Calculated properties

DFT (PBE) run on FeAgGe4 in #140 finished: volume per atom = 17 Å^3/atom
DFT-LDA run on GaAl4P5 in Imm2 finished: volume per atom = 20 Å^3/atom
DFT (PBE) run on HfSi2O6 in #5, +1.6% biaxial strain parallel to (001) finished: volume per atom = 17 Å^3/atom
DFT (PBEsol) run on alpha-magnesium antimonide, -1.5% biaxial strain parallel to (0001) finished: volume per atom = 25 Å^3/atom [measured: unstrained Mg3Sb2 (P-3m1): volume 26.18 Å³/atom (diffraction)]
DFT (PBEsol) run on RhCu2Al6 in #12, under 10 GPa finished: volume per atom = 15 Å^3/atom
SevenNet-0 (machine-learned potential) run on Ba4PbO5 in I4/mmm finished: volume per atom = 21 Å^3/atom
PBE+D4 run on Sb2OSe2 in #129, uniaxial [100] strain of -3% finished: volume per atom = 22 Å^3/atom
PET-OMat-S (machine-learned potential) run on Pt5Al3 in #55 finished: volume per atom = 15 Å^3/atom
DFT (PBE) run on ordered Cd0.75Zn0.25 in #221 finished: volume per atom = 20 Å^3/atom
SevenNet-0 (machine-learned potential) run on ScCu2InO4 in #10, uniaxial [100] strain of -3% finished: volume per atom = 14 Å^3/atom
GFN1-xTB (tight binding) run on ordered Si0.5Ge0.5 in #38 finished: volume per atom = 23 Å^3/atom
SCAN run on Cr3Si in Pm-3n, at 16 GPa finished: volume per atom = 11 Å^3/atom [measured: Cr3Si (Pm-3n) at ambient pressure: volume 11.81 Å³/atom (diffraction)]